Crystal & Symmetry & Functional & Remark & Cell volume per atom [Å³ per atom] & experiment \\
\hline
Cd3Zn2S2Se3 & Cm & PET-OMAD-S (machine-learned potential) & - & 24 & - \\
PtNi2 & Immm & vdW-DF-C09 & - & 12 & - \\
rock-salt BaS & Fm-3m & GGA-PBE & - & 34 & volume 32.58 Å³/atom (diffraction) \\
β-tin Si & - & GGA-PBEsol & - & 15 & Si (Fd-3m): volume 20.02 Å³/atom (diffraction) \\
HfSnGe2O8 & P-1 & DFT-LDA & - & 11 & - \\
MoSTe & R3m & SevenNet-0+D3(BJ) (machine-learned potential) & - & 20 & - \\
Cd4SeTe3 & Cm & PET-OMat-S+D3(BJ) (machine-learned potential) & - & 33 & - \\
Zr2TaSi9C12 & P31m & GGA-PBEsol & - & 12 & - \\
Pt4O4SeS3 & P3m1 & vdW-DF-cx & - & 14 & - \\
Zn6P3IBr2 & P31m & DFT-LDA & - & 23 & - \\
CsRb3Se6 & Cm & MACE-MPA-0 (machine-learned potential) & doubtful: it relaxed to a cell whose proportions differ from the given one's by over 8% & 37 & - \\
BeNi & Pm-3m & SevenNet-0 (machine-learned potential) & - & 9 & - \\
Pt12Pd2Au & C2/m & GGA-PBE & - & 16 & - \\
ScSbSeTe2 & Cm & PBE+D3(BJ) & - & 27 & - \\
Na5Li3O4 & P-43m & GGA-PBEsol & - & 12 & - \\
Li3NbTe2S2 & Cmm2 & GGA-PBE & - & 32 & - \\
RhF3 & R-3c & GGA-PBEsol & - & 12 & volume 11.64 Å³/atom (diffraction) \\
Sn4Si4C5Ge3 & Pm & r2SCAN meta-GGA & - & 17 & - \\
LuYIr6B4 & P6/mmm & SevenNet-l3i5 (machine-learned potential) & - & 14 & - \\
W2MoS5Te & Cm & PET-OMAD-S+D3(BJ) (machine-learned potential) & - & 18 & - \\
SnBiSbTe4 & C2/m & rVV10 & - & 35 & - \\
CdIn4As4Se & R3m & GGA-PBE & - & 30 & - \\
α-Co & P63/mmc & SevenNet-l3i5 (machine-learned potential) & - & 11 & volume 11.08 Å³/atom (diffraction) \\
Ge2N2O & Cmc21 & GGA-PBE & - & 14 & volume 13.68 Å³/atom (diffraction) \\
HfIn2N3 & Immm & PET-OMat-S (machine-learned potential) & - & 13 & - \\
GeSi2 & P3m1 & GGA-PBEsol & - & 21 & - \\
Sr2HfTiO6 & P4mm & SevenNet-l3i5 (machine-learned potential) & - & 13 & - \\
RbKSn8P6O24 & R3 & MACE-MPA-0 (machine-learned potential) & - & 19 & - \\
BaSrPb6 & Fm-3m & GGA-PBE & - & 33 & - \\
Ni & Fm-3m & GGA-PBE & - & 11 & volume 10.94 Å³/atom (293 K, diffraction) \\
Li3TlSe3 & Pm-3m & revPBE & - & 26 & - \\
double perovskite Sr2MgMoO6 & I4/m & CHGNet 0.3.0 (machine-learned potential) & - & 13 & Sr2MgMoO6 (P-1): volume 12.29 Å³/atom (diffraction) \\